Simulation summary

Crystal & Space group & Functional & Remark & Enthalpy of formation [eV/atom] & measured \\
\hline
Zn2GeSiAs4 & I-4 & WC & - & -0.10 & - \\
monoclinic Al6NAsSb4 & #5 & r2SCAN+D3(BJ)-ATM & - & -0.31 & - \\
monoclinic In2Rb2As2O & #12 & HSE06 hybrid DFT & - & -0.82 & - \\
orthorhombic Ga2Al2Ti2CdLi & #42 & DFT (PBEsol) & - & -0.31 & - \\
monoclinic Pd6Pt3AlLi2 & #12 & DFT (PBEsol) & - & -0.41 & - \\
monoclinic Ti2UO6 & #12 & r2SCAN meta-GGA & doubtful: it includes the strain energy of another functional's geometry & -3.50 & formation enthalpy = -2978 kJ/mol (for the composition U₀.₉₇Ti₂.₀₃O₆, at 298 K, by oxide melt solution calorimetry) \\
orthorhombic ZnTiHfN & #63 & optB86b-vdW & doubtful: it includes the strain energy of another functional's geometry & -1.19 & - \\
trigonal K5RbP2 & #156 & OFR2 & doubtful: it includes the strain energy of another functional's geometry & -0.27 & - \\